First-principles data

Al3PAs2 (space group Imm2) by DFT (LDA) => minimum optical phonon frequency ω_min at the Γ point (imaginary modes negative) 96.26 cm⁻¹
wurtzite gallium nitride (space group #186), +1% (0001) biaxial strain by Stillinger-Weber (force field) => minimum optical phonon frequency ω_min at the Γ point (imaginary modes negative) 171.4 cm⁻¹
trigonal Sn₂SbAuS₅ (space group #156) by PET-OMAD-S (machine-learned potential) => minimum optical phonon frequency ω_min at the Γ point (imaginary modes negative) 18.28 cm⁻¹
hexagonal ordered K₀.₅Li₀.₅Se (space group #194) by MACE-MPA-0+D3(BJ) (machine-learned potential) => minimum optical phonon frequency ω_min at the Γ point (imaginary modes negative) -26.61 cm⁻¹
cubic MgHF (space group #216) by DFT (LDA) => minimum optical phonon frequency ω_min at the Γ point (imaginary modes negative) 292.3 cm⁻¹, mean electronic dielectric constant ε_∞ 3.010, n_∞ (orientational average) 1.735, signed birefringence (n_ε − n_ω) 0.000
cubic zirconium nitride, +1.5% (110) biaxial strain by DFT-r2SCAN => minimum optical phonon frequency ω_min at the Γ point (imaginary modes negative) 446.1 cm⁻¹
ScGa2Al2N5 (space group R3m) by SevenNet-l3i5 (machine-learned potential) => minimum optical phonon frequency ω_min at the Γ point (imaginary modes negative) 64.52 cm⁻¹
InAlNSb (space group P3m1), +2% uniaxial strain along [0001] by DFT-PBE => minimum optical phonon frequency ω_min at the Γ point (imaginary modes negative) 63.71 cm⁻¹
BaSnHf2O6 (space group P4/mmm) by SevenNet-l3i5 (machine-learned potential) => minimum optical phonon frequency ω_min at the Γ point (imaginary modes negative) -126.3 cm⁻¹
tetragonal ordered Hf₀.₅Zr₀.₅O₂ (space group #115), [001]–[110] shear strain: +4.5% by DFT-r2SCAN => minimum optical phonon frequency ω_min at the Γ point (imaginary modes negative) 93.22 cm⁻¹
CoPtNi2 (space group R-3m) by PET-OMat-S (machine-learned potential) => minimum optical phonon frequency ω_min at the Γ point (imaginary modes negative) 73.75 cm⁻¹
trigonal HfSi₂C₃ (space group #156) by PET-MAD-S 1.6 (machine-learned potential) => minimum optical phonon frequency ω_min at the Γ point (imaginary modes negative) 34.11 cm⁻¹
NaCl-type strontium telluride, +1.6% (001) biaxial strain by DFT (LDA) => minimum optical phonon frequency ω_min at the Γ point (imaginary modes negative) 111.5 cm⁻¹
rhombohedral chromium(III) sulfide (space group #148) by CHGNet 0.3.0 (machine-learned potential) => minimum optical phonon frequency ω_min at the Γ point (imaginary modes negative) 130.0 cm⁻¹
orthorhombic ordered InSe₀.₅S₀.₅ (space group #31) by DFT-PBE => minimum optical phonon frequency ω_min at the Γ point (imaginary modes negative) 34.53 cm⁻¹, mean electronic dielectric constant ε_∞ 9.763, n_∞ (orientational average) 3.125
orthorhombic Ti₄VCN₄ (space group #71) by MACE-MPA-0 (machine-learned potential) => minimum optical phonon frequency ω_min at the Γ point (imaginary modes negative) 161.1 cm⁻¹
rock-salt titanium nitride (space group #225), ε_[001] = -1%, uniaxial by PW91 => minimum optical phonon frequency ω_min at the Γ point (imaginary modes negative) 500.2 cm⁻¹
Y2GaAlO6 (space group R3) by MACE-MPA-0 (machine-learned potential) => minimum optical phonon frequency ω_min at the Γ point (imaginary modes negative) 153.6 cm⁻¹
monoclinic GeSn₂N₄ (space group #6) by PET-OMAD-S (machine-learned potential) => minimum optical phonon frequency ω_min at the Γ point (imaginary modes negative) -143.2 cm⁻¹
BaAlPb (space group P-6m2) by DFT-PBEsol => minimum optical phonon frequency ω_min at the Γ point (imaginary modes negative) -60.97 cm⁻¹
trigonal tellurium (space group #152) by SevenNet-l3i5+D3(BJ) (machine-learned potential) => minimum optical phonon frequency ω_min at the Γ point (imaginary modes negative) 57.99 cm⁻¹
RuCuGa6 (space group P-6m2) by PET-OMat-S (machine-learned potential) => minimum optical phonon frequency ω_min at the Γ point (imaginary modes negative) 40.29 cm⁻¹
orthorhombic Ti₃W₃Zn₄ (space group #38) by PET-OMAD-S (machine-learned potential) => minimum optical phonon frequency ω_min at the Γ point (imaginary modes negative) 53.42 cm⁻¹
1T-titanium diselenide, ε_biax = +3% in the (0001) plane, all other strains zero by DFT (LDA) => minimum optical phonon frequency ω_min at the Γ point (imaginary modes negative) 140.8 cm⁻¹
trigonal ordered GaTe₀.₂₅Se₀.₃₇₅S₀.₃₇₅ (space group #156) by MACE-MPA-0+D3(BJ) (machine-learned potential) => minimum optical phonon frequency ω_min at the Γ point (imaginary modes negative) 14.62 cm⁻¹
GaAlN2 (space group P3m1), +2% biaxial strain in the (0001) plane, other dimensions held by DFT-PBEsol => minimum optical phonon frequency ω_min at the Γ point (imaginary modes negative) 185.9 cm⁻¹, mean electronic dielectric constant ε_∞ 5.268, n_∞ (orientational average) 2.295, signed birefringence (n_ε − n_ω) 0.022 [expt.: Al0.5Ga0.5N (alloy, P63mc): electronic permittivity = 4.4 (film, in the basal plane, infrared ellipsometry)]
TaSi2CGe2 (space group P3m1) by PET-MAD-S 1.6 (machine-learned potential) => minimum optical phonon frequency ω_min at the Γ point (imaginary modes negative) 66.08 cm⁻¹
Co4Ge7Si (space group C2) by PET-OMat-S (machine-learned potential) => minimum optical phonon frequency ω_min at the Γ point (imaginary modes negative) 110.2 cm⁻¹
cubic Ag2O (space group Pn-3m) by WC => minimum optical phonon frequency ω_min at the Γ point (imaginary modes negative) 40.62 cm⁻¹
tetragonal PdCoSi₄ (space group #123), +0.75% (001) biaxial strain by DFT-PBEsol => minimum optical phonon frequency ω_min at the Γ point (imaginary modes negative) 145.2 cm⁻¹
Co6MnO8 (space group Fm-3m) by PET-OMat-S (machine-learned potential) (remark: not the ground state) => minimum optical phonon frequency ω_min at the Γ point (imaginary modes negative) 112.9 cm⁻¹
Cd2GaTaP4 (space group Pmm2), on the lattice of Cd2GaTaAs4 by PET-OMat-S (machine-learned potential) => minimum optical phonon frequency ω_min at the Γ point (imaginary modes negative) 51.98 cm⁻¹